Computed values

compound; space group; system; theory; remark; result; experimental value
Sb2STe2; -; sheet; DFT (PBE); -; electron affinity 4.42 eV; -
WTaN2; P-3m1; -; DFT (PBE); -; calculated band gap 0.00 eV; -
WTaC2; C2/m; strained +1.5% in shear between [001] and [010]; r2SCAN meta-GGA; -; "mean distance to the nearest neighbour 2.155 Å; shortest distance from C to its first shell of neighbours 2.099 Å; longest distance from C to its first shell of neighbours 2.314 Å"; -
Ba4TlCdSn2; R-3m; -; r2SCAN meta-GGA; -; formation energy -0.61 eV per atom; -
ZnCd2MgS4; Pm; -; PET-OMat-S (machine-learned potential); -; bulk modulus 56 GPa; -
Co2Ni2BiAs3; Pmm2; at 20 GPa; DFT (PBEsol); -; "lattice constant a 3.536 Å; lattice constant b 4.860 Å; lattice constant c 6.208 Å; density 10.41 g/cm³; mean distance to the nearest neighbour 2.323 Å; mean distance from the Bi site to its 6 nearest neighbours 2.490 Å"; -
BiNbLi2O6; R3; ordered, space group R3, 46% unlike pairs; DFT (PBEsol); -; volume 11.8 Å³ per atom; -
Mn2ScSb2; P-3m1; -; r2SCAN meta-GGA; -; "density of states within about 0.2 eV of the Fermi level 0.608 states/eV per atom; largest spin moment on one atom 3.859 μB"; -
AlGaP2; P3m1; uniaxial [11-20] strain of -2%; DFT (PBEsol); -; volume 20.1 Å³ per atom; -
Al3Mo2; I4/mmm; in the Ru2Al3 lattice; DFT (PBE); -; resistivity times mean free path, ρλ (along c) 14.08 10⁻¹⁶ Ω m²; -
alpha-Ti3C2Si; -; uniaxial [1-100] strain of -0.5%; r2SCAN meta-GGA; -; "lattice constant a 3.060 Å; lattice constant c 17.71 Å; density 4.512 g/cm³; mean distance to the nearest neighbour 2.203 Å; shortest distance from C to its first shell of neighbours 2.085 Å; longest distance from C to its first shell of neighbours 2.188 Å"; "unstrained Ti3C2Si (MAX phase, P63/mmc): a = 3.06, c = 17.67 Å; unstrained Ti3C2Si (P63/mmc): density = 4520 kg/m³"
GaAl2F9; P4/mmm; -1.5% uniaxial strain along [110]; PBE0@PBE; -; calculated band gap 8.31 eV; -
Ir2GeSi; Pmn21; uniaxial [100] strain of -2%; PET-OMAD-S (machine-learned potential); -; volume 14.6 Å³ per atom; -
AlCu; Pm-3m; at 4 GPa; AM05; -; volume 12.6 Å³ per atom; AlCu (C2/m) at ambient pressure: volume = 14.03 Å³/atom (diffraction)
FeCrSc2O6; R3; -; DFT (PBE); -; largest spin moment on one atom 3.597 μB; -
AlAgCoTi; P4mm; (001) biaxial strain, ε = -2.4%; EAM (force field); doubtful: it relaxed to a cell whose proportions differ from the given one's by over 8%; "energy relative to the unstrained cell 6.897 meV/atom; mean in-plane stress, positive in tension -3.080 GPa"; -
half-Heusler BiNiSc; -; (001) biaxial strain, ε = -0.8%; GW (G0W0 from PBE); -; calculated smallest direct gap 0.847 eV; -
Al5As2Sb3; I-4m2; -; PBE+D3(BJ); without LO-TO splitting; highest zone-center phonon frequency 361 cm⁻¹; -
Sn3Si5; C2/c; -3.6% uniaxial strain along [100]; r2SCAN meta-GGA; -; calculated smallest direct gap 0.518 eV; -
TiC3O8; C2/m; -; DFT (PBE); without LO-TO splitting; highest zone-center phonon frequency 1051 cm⁻¹; -
GeSi2C2Sn; P3m1; -; PET-OMAD-S (machine-learned potential); -; formation energy 0.36 eV per atom; -
tetragonal perovskite barium titanate; -; 2 GPa; PBEsol+U; "doubtful; without LO-TO splitting"; highest zone-center phonon frequency 486 cm⁻¹; BaTiO3 (P4mm) at ambient pressure: highest zone-centre phonon = 515 cm⁻¹ (single crystal, Raman)
Ge7Si; P3m1; -; GFN1-xTB (tight binding); -; volume 24.0 Å³ per atom; -
Sn6O; P-31c; -; DFT (PBEsol); -; density of states within about 0.4 eV of the Fermi level 0.464 states/eV per atom; -